DFT results

- GeSi₂N₄ in P2₁/m, uniaxial strain ∥ [001]: +1%: HSE06@PBE computed smallest direct gap 5.049 eV
- 14H-SiC, biaxially strained by +1.5% in the (101̄0) plane, cell otherwise fixed: PBE (remark: doubtful) E(ε) − E(0) 7.890 meV atom⁻¹
- 4H-GeC, biaxially strained by +2% in the (0001) plane, cell otherwise fixed: LDA+SOC hole effective mass (harmonic mean over directions) 0.394 m0
- Te in P3₂21, external pressure of 4 GPa: WC computed electronic band gap 0.0 eV; vs experiment: Te (P3121) at ambient pressure: band gap 0.33 eV (298 K)
- NaKBr₂ in P3̄m1, in the unit cell of KAgBr₂: r2SCAN computed electronic band gap 5.1 eV
- CuAlGeSe4 in I-4, +1% biaxial strain in the (100) plane: PBEsol (remark: doubtful) conduction-band effective mass 0.14 m0
- Zn₃SSeTe in P3m1: MACE-MPA-0 (machine-learned potential) (remark: without LO-TO splitting) highest phonon wavenumber at q = 0 (without LO–TO splitting) 282 1/cm
- MoWV₂Se₈ in P6̄m2, in the unit cell of V₂WMoS₈: rev-vdW-DF2 DOS within ~0.4 eV of E_F 0.399 states/eV per atom, degree of spin polarisation around E_F -6.52 %, maximum atom-resolved spin moment 0.389 μ_B
- willemite-II Si3N4 in I-43d: WC computed electronic band gap 3.9 eV; vs experiment: Si3N4 (amorphous): band gap 5.0 eV (stoichiometric)
- Ca₂NH in P3̄m1, +4.5% shear deformation between [112̄0] and [11̄00]: LDA E(ε) − E(0) 4.544 meV atom⁻¹, shear stress 2.130 GPa
- HfTaO4 in P-4m2: PBE DOS within ~0.2 eV of E_F 0.684 states/eV per atom
- CrNbCN in P3m1: PBE volume per atom 10 Å^3/atom
- PtHfS₄ in P2/m, biaxial ε_∥ = +0.8%, (001) plane: LDA (VWN) (remark: doubtful: the k-points may have missed a band edge, or a crossing of bands) conduction-band effective mass 0.45 m0
- GeScSbS₄ in I4̄m2: LDA volume per atom 21 Å^3/atom
- LaY in R-3m, at 4 GPa: PBE volume per atom 31 Å^3/atom
- PbCl2, sheet: PBE electron affinity χ 4.3 eV
- Au2ZnSnO4 in P-3m1: MACE-MPA-0 (machine-learned potential) heat of formation -0.9 eV/atom
- TiHfS₄ in P3m1: r2SCAN+rVV10 heat of formation -1.7 eV/atom
- WTiO₅ in I4mm: PBEsol cell length a 5.121 Å, c-axis length 9.226 Å, ρ 4.278 g/cm3, average distance from each atom to its closest neighbor 1.843 Å
- Zn₃CdO₄ in Cm, uniaxial strain ∥ [100]: +2%: PBE+D3(BJ) conduction-band effective mass 0.10 m0
- cubic perovskite ZrPbO₃: r2SCANh computed electronic band gap 3.5 eV
- VRu₂Hf₂N₅ in I4/mmm: PBEsol (remark: doubtful: the cells may be in different spin or electronic states, so their differences needn't come from the stated change) DOS within ~0.2 eV of E_F 0.601 states/eV per atom
- CuMnO2 in P-1, at 4.5 GPa: PBE conduction-band effective mass 0.86 m0
- TiZrO₄ in I4̄m2, biaxially strained by +2% in the (001) plane, cell otherwise fixed: LDA computed smallest direct gap 2.386 eV; vs experiment: unstrained TiZrO4 (alloy, Pbcn): band gap 3.65 eV (diffuse reflectance at room temperature)
- SnSiC₂ in P6₃mc, under uniaxial strain of +1.5% in the [112̄0] direction, other dimensions fixed: PBEsol average distance from each atom to its closest neighbor 1.955 Å, shortest bond length from Sn to its first coordination sphere 2.104 Å, maximum first-shell Sn–neighbour separation r_max 2.200 Å
- GeSiO₄ in C2, external pressure of 6 GPa: PBE maximum first-shell Si–neighbour separation r_max 1.639 Å, volumetric change -16.62 %
- TiHfO₄ in I4̄m2: HSE06 computed electronic band gap 3.8 eV; vs experiment: TiHfO4 (orthorhombic, Pbcn): optical gap 3.42 eV (film, annealed, indirect allowed transition, XPS Hf:Ti 0.38:0.62, optical absorption)
- Bi₂MnTe₄ in R3̄m, biaxial ε_∥ = +3%, (0001) plane: r2SCAN maximum atom-resolved spin moment 4.392 μ_B; vs experiment: unstrained Bi2MnTe4 (R-3m): ordered moment 4.04 μB (for Mn, 10 K, neutron powder diffraction)
- alpha-GaAsO4 in P3121, -1.5% biaxial strain in the (11-20) plane: PBE E(ε) − E(0) 1.732 meV atom⁻¹, average in-plane stress (σ_xx + σ_yy)/2 (tensile > 0) -1.124 GPa
- NiCoFe₂ in Pmmm: PBEsol maximum first-shell Co–neighbour separation r_max 2.504 Å
- RuIr in P4/mmm: MACE-MPA-0 (machine-learned potential) volume per atom 14 Å^3/atom
- HgCd2O3 in Cm: PBE volume per atom 18 Å^3/atom